Crystal	Space group	Case	Theory	Remark	Result	measured
GdGaSn2	Cmcm	-	r2SCAN	-	shear modulus 35 GPa; elastic modulus 88 GPa	-
CrMnSi2	P2_1	-	r2SCAN+DMFT at 600 K with a fixed double counting	-	magnetic-ion contribution to the states at the poorer edge of the DMFT gap (0 if there is no gap or a wide band sets it) 0.00 %	-
NbMoC	Fdd2	-	r2SCAN	-	shear modulus 142 GPa; elastic modulus 364 GPa	-
CsSb2S4	P-1	-	r2SCAN	-	E_form -0.64 eV per atom	-
post-perovskite CaIrO3	-	-	HSE06	the magnetic order is undecided	net magnetic moment μ 0.00 Bohr magnetons per atom	saturation moment per atom 0.008 μB (polycrystal, 5 K, SQUID magnetometry)
Cu2ZrSn	P6_3/mmc	(21-30) slab	r2SCAN	-	work function Φ 4.64 eV	-
Ba3PbF8	I4/mmm	-	r2SCAN	-	E_form -3.78 eV per atom	-
MgSc6Si2S14	P3	-	r2SCAN	-	shear modulus 39 GPa; elastic modulus 98 GPa	-
Cs2S2	Immm	-	AFQMC on cohesion (with the RPA's size correction)	-	AFQMC cohesive energy 3.04 eV per atom; proportion of the cohesion energy arising from correlation effects 42 %	-
Ba2SrWO6	C2/m	-	r2SCAN	-	E_form -3.00 eV per atom	-
BaCaSn	Pnma	(112) surface	r2SCAN	-	specific surface energy 0.65 J/m²	-
BaCoO2	P3_121	gap: HSE06, wavelength: 589, thickness: 500	r2SCAN+U with independent particles and HSE06's gap, at long wavelengths	-	zero-frequency IPA refractive index n(0) 1.97; static birefringence Δn (IPA) 0.001	-
CuAl2AsSe2	I-4m2	-	r2SCAN	-	D_calc 4.40 g/cm3; energy above the convex hull of competing phases 13 meV atom⁻¹; crystal binding energy relative to isolated atoms 3.87 eV per atom	-
merwinite (Ca3MgSi2O8)	-	-	r2SCAN	-	shear modulus 56 GPa; elastic modulus 143 GPa	-
thortveitite-type In2Si2O7	-	-	derived from DFT (r2SCAN)	-	starting DFT (r2SCAN) gap for G0W0 3.65 eV	-
Cs3InO3	P2_1/c	-	r2SCAN	-	net magnetic moment μ 0.00 Bohr magnetons per atom	-
Sc4Ga2O9	P2_1/c	-	HSE06	-	calculated minimum vertical gap between the valence and conduction bands 5.50 eV	-
Ba5Bi2Te2S6	P-3m1	-	r2SCAN+rVV10	-	incompressibility 39 GPa	-
D022 TiAl3	I4/mmm	-	r2SCAN	-	D_calc 3.42 g/cm3; energy above the convex hull of competing phases 9 meV atom⁻¹; crystal binding energy relative to isolated atoms 4.30 eV per atom; DOS at EF 0.39 per eV per atom	density 3.371 g/cm³ (X-ray density)
CoGeO3	C2/c	-	r2SCAN	-	net magnetic moment μ 0.00 Bohr magnetons per atom	-
RbBa4Sb3O	I4/mcm	-	r2SCAN	-	D_calc 4.99 g/cm3; energy above the convex hull of competing phases -29 meV atom⁻¹; crystal binding energy relative to isolated atoms 3.70 eV per atom	-
CdAlSbTe	R3m	-	r2SCAN	-	E_form -0.40 eV per atom	-
CrIr3	Pm-3m	-	r2SCAN	-	incompressibility 315 GPa	-
Zr3Mn4Si4	Immm	-	PBEsol+DMFT at 600 K with a fixed double counting	-	magnetic-ion contribution to the states at the poorer edge of the DMFT gap (0 if there is no gap or a wide band sets it) 0.00 %	-